Compound & Space group & System & experiment & Method & Remark & Result \\
\hline
In2LiS3I & #8 & - & - & r²SCAN+rVV10 & - & mass per unit volume 4.07 g cm⁻³; signed distance to the hull of all other phases (positive above) 47 meV/atom; E_coh 3.42 eV per atom \\
AlInSb2 with a thickness of 0.95 µm and a doping concentration of 1 × 10¹⁵ cm⁻³ & - & - & - & PBEsol & - & mixing energy relative to the binary end members 6.7 meV/atom \\
CuY2O2Cl3 & #156 & (0001) surface plane & - & r²SCAN+rVV10 & - & surface energy σ 0.13 J/m² \\
NiGe & P6/mmm & no spin & NiGe (Pnma): volume 13.40 Å³/atom (diffraction) & r2SCAN & - & cell volume per atom 13.8 Å³/atom \\
Pd3AuGa4 & R3 & - & - & PBE & - & formation energy -0.53 eV per atom \\
silver (100) surface with successive MgO, NiO and MgO overlayers at −0.3% strain & - & - & - & our DFT code (r²SCAN) & - & work function (WF) 2.80 eV; ordering energy 140 meV; film force per width F/w 1.63 N/m; separation work 0.604 J/m² \\
MgAg2Br4 & #227 & - & - & r²SCAN+rVV10 & - & formation energy -0.92 eV per atom \\
NaCl-type RbH & - & - & - & r²SCAN+rVV10 (on a learned potential's structures, which DFT didn't relax again where its forces were small, with any size correction from that potential's own relaxations) & - & 3D H vacancy migration barrier 0.38 eV \\
⅔ Br + ⅓ NC on the Si face of 3C-SiC(111) & - & - & - & VASP (PBE) & counted from the hydrogen-terminated face & surface stress change Δτ -7.16 N/m \\
scheelite WSrO4 & - & (114) surface plane & - & r²SCAN+rVV10 & - & surface energy σ 0.82 J/m² \\
Rb2GeS3 & #12 & - & - & r²SCAN+rVV10 & - & mass per unit volume 3.14 g cm⁻³; signed distance to the hull of all other phases (positive above) -28 meV/atom; E_coh 3.62 eV per atom \\
Al4UTh & #216 & - & - & r2SCAN & - & largest local moment 2.76 Bohr magnetons; magnetization 0.37 T; spin polarization ratio at the Fermi energy (absolute value) 8 %; energy gain of the FM state over the most stable alternative spin configuration 63 meV per magnetic atom \\
Yb3Na2 & #164 & no spin & - & r²SCAN+rVV10 & - & mass per unit volume 5.26 g cm⁻³; E_coh 1.73 eV per atom; density of states at the Fermi level 0.806 per eV per atom \\
TiN: the TiN(001) surface with 1 C, 1 O and 2 H added, and 1 Ti removed, structure 82377a & - & - & - & our DFT code (PBEsol) & - & energy referenced to the starting point 0.27 eV \\
Si–CH2–Si dimer capped with H2N on the left and H on the right and strained by +1.5% & - & - & - & Quantum ESPRESSO (PBE, equivalent core) & - & ΔBE(Si 2p, left atom) 0.92 eV; Si 2p core-level shift of the right atom 0.57 eV \\
GaIn3As2P2 with a thickness of 0.8 µm and a doping concentration of 1 × 10¹⁵ cm⁻³ & - & - & - & VASP (PBE) & - & breakdown voltage 18.5 V; tunneling current density at breakdown (log10) 5.96 A/cm²; electron ionization threshold energy 2.36 eV; e⁻ drift velocity at breakdown 0.563 10⁷ cm/s; field at which the hole impact ionization coefficient reaches 10⁴ cm⁻¹ 0.235 MV/cm \\